formula, space group, system, measured, theory, remark, result
Ag2CuTiO4, P2/m, -, -, Boltzmann equation in r2SCAN+U, without scattering by spins, "κL,max/κL,min at 300 K from the r²SCAN+U phonon BTE 3.32; smallest principal value of the lattice thermal conductivity tensor at 300 K from the Boltzmann transport equation with r²SCAN+U 3.24 W/m-K; average lattice thermal conductivity at 300 K (r2SCAN+U) 8.10 W/m-K"
CoPt3, Pm-3m, -, volume = 14.06 Å³/atom (diffraction), r2SCAN meta-GGA, -, volume 14.4 Å3/atom
Li2MoBr6, R-3, -, -, r2SCAN+U+rVV10, -, volume 25.5 Å3/atom
TlIn3S5, C2/m, -, -, "HSE06, with r2SCAN's spin-orbit correction", -, theoretical band gap energy Eg of the photodiode material 2.50 eV
ZnBe2S3, Fdd2, -, -, r2SCAN meta-GGA, -, εs 7.8
Ta3AlB8, P6/mmm, -, -, r2SCAN meta-GGA, -, width of the hyperbolic energy window 0.00 eV; C* (CIE L*C*h) 7; lightness L* 80; colour coordinate a* 3; CIELAB yellow-blue coordinate b* 7; lowest principal plasma energy 4.99 eV
Ba2CrO4, P21/c, -, -, r2SCAN+U, -, mass per unit volume 5.44 g/cm^3; E_compound − E_competing phases -24 meV atom⁻¹
Sr2Pt4ZnSi3, P-4m2, -, -, r2SCAN meta-GGA, -, smallest zone-centre mode Grüneisen parameter γi (ω > 50 cm⁻¹) 0.71; −∂ln ω/∂ln V of the highest-frequency phonon at Γ 1.55; pressure coefficient dν/dP of the highest optical mode at Γ 4.11 cm⁻¹ per GPa; maximum zone-center phonon frequency without the nonanalytic correction 331 cm⁻¹; pressure derivative of the highest Raman-active phonon frequency 4.11 cm⁻¹ per GPa; bulk modulus from hydrostatic compression 125 GPa
AuAlTe2, I-42d, -, -, "HSE06 with spin-orbit coupling where it matters, over all directions", -, electron band mass 0.10 m0
Gd2W4O15, P21/c, -, -, derived from displacements and Berry phases for the dielectric response (r2SCAN+U+rVV10), -, lowest polar phonon frequency 85 cm⁻¹
MnIrO4, I41md, temperature: 300, -, Boltzmann equation in the hybrid HSE06, -, "average fractional linewidth Γ/ω at T = 300 K from the HSE06 phonon BTE 0.50 %; fractional contribution of the wave-like channel to κph at T = 300 K (BTE, HSE06 force constants) 0.00 %"
Cu2ZnGeTe3Se, Cm, -, -, r2SCAN+rVV10, -, average 400–700 nm optical absorption per particle volume for a small spherical nanoparticle in water 7.6 μm² per μm³